Mn1 O5 V2 in P-1 by PBE+U (remark: the magnetic order is undecided) → largest atom-resolved magnetic moment 4.08 Bohr magnetons, μ_0M_s 0.80 T, FM stabilisation energy against the most favourable competing order 1 meV per magnetic atom
potassium ferrite in Fd-3m by r²SCAN+U → largest atom-resolved magnetic moment 3.62 Bohr magnetons, μ_0M_s 0.00 T, FM stabilisation energy against the most favourable competing order -425 meV per magnetic atom; vs experiment: KFeO2 (Pbca): ordered moment 3.91 μB (for Fe)
Cu3 Fe3 O8 in R-3m by r²SCAN → largest atom-resolved magnetic moment 3.79 Bohr magnetons, μ_0M_s 0.08 T, absolute DOS spin polarization at E<sub>F</sub> 100 %, FM stabilisation energy against the most favourable competing order -124 meV per magnetic atom
Mn2 Na3 O6 Y1 in P-1 by r²SCAN+U+rVV10 → largest atom-resolved magnetic moment 3.33 Bohr magnetons, μ_0M_s 0.00 T, FM stabilisation energy against the most favourable competing order -29 meV per magnetic atom